Hf2ZrPd4Si4 (Immm) by r2SCAN → average volume per atom 16 Å^3/atom
La2Ni4P3 (I-4m2) by MACE-MPA-0 (machine-learned potential) → average volume per atom 17 Å^3/atom
Ag2GeS2Se (Cmc2_1) by HSE06 → average volume per atom 24 Å^3/atom
Sb4As2TeS3 (Cm) by r²SCAN+D3(BJ) → average volume per atom 26 Å^3/atom
NiPd5C2 (C2) by HSE06 → average volume per atom 13 Å^3/atom
Mg5Cu4Zn (P4/mmm) by r2SCAN → average volume per atom 16 Å^3/atom
LaFI2 (P6_3/mmc) by HSE06+D3 → average volume per atom 32 Å^3/atom
AgAl (Pm-3m) by HSE03 → average volume per atom 17 Å^3/atom [expt.: AgAl (R-3m): volume 17.18 Å³/atom (diffraction)]
ZrCoCu2 (I4/mmm) by PET-OMat-S (machine-learned potential) → average volume per atom 14 Å^3/atom
W4SnS10 (Cm) by rVV10 → average volume per atom 20 Å^3/atom
LaIrGe (P2_13) by PET-MAD-S 1.6 (machine-learned potential) → average volume per atom 23 Å^3/atom
LaSeCl (Pnma) by PBEsol → average volume per atom 24 Å^3/atom
Ta2Mo2CN (P-3m1) by PBEsol → average volume per atom 13 Å^3/atom
FeAuSb4 (P21/c) by PBEsol → average volume per atom 22 Å^3/atom
TaNb2 (I4/mmm) by r2SCAN → average volume per atom 18 Å^3/atom
Ni3PtO8 (P-3m1) by rev-vdW-DF2 → average volume per atom 10 Å^3/atom
MnFe (P-6m2) by MEAM (force field) → average volume per atom 12 Å^3/atom
GeO2 (C2/m) by MACE-MPA-0 (machine-learned potential) → average volume per atom 10 Å^3/atom [expt.: GeO2 (P42/mnm): volume 9.26 Å³/atom (diffraction)]
SrScAgSSe2 (Cmcm) by PET-OMat-S (machine-learned potential) → average volume per atom 23 Å^3/atom
CaC2 (P4_2/mnm) by PET-OMAD-S (machine-learned potential) → average volume per atom 17 Å^3/atom [expt.: CaC2 (P-1): volume 16.32 Å³/atom (diffraction)]
IrCuO4 (I4_1md) by r2SCAN → average volume per atom 10 Å^3/atom
BaPtGa (P2_13) by PET-OMat-S (machine-learned potential) → average volume per atom 28 Å^3/atom
GdIr2Si2 (I4/mmm) by r2SCAN (remark: not the ground state) → average volume per atom 17 Å^3/atom
Sc8MnFeAl6 (I4/mmm) by PBEsol → average volume per atom 18 Å^3/atom
Co3Pt4Ni (I4/mmm) by EAM (force field) → average volume per atom 13 Å^3/atom
Zr5Zn4Ga (P4/mmm) by PET-MAD-S 1.6 (machine-learned potential) → average volume per atom 18 Å^3/atom
SiTe2 (Ibam) by rev-vdW-DF2 → average volume per atom 33 Å^3/atom
LiGaSi2O6 clinopyroxene (C2/c) by r2SCAN → average volume per atom 10 Å^3/atom [expt.: volume 10.13 Å³/atom (343 K, diffraction)]
Ti6Pb2O (P-3m1) by PBEsol → average volume per atom 16 Å^3/atom
ZnIn2S4 (P-42m) by PET-OMat-S (machine-learned potential) → average volume per atom 25 Å^3/atom [expt.: ZnIn2S4 (R3m): volume 22.90 Å³/atom (diffraction)]
alpha-HGaO2 by r2SCAN → average volume per atom 8 Å^3/atom [expt.: volume 8.19 Å³/atom (diffraction)]
Ni6Ag2SnPb11 (Pm) by SevenNet-0 (machine-learned potential) → average volume per atom 23 Å^3/atom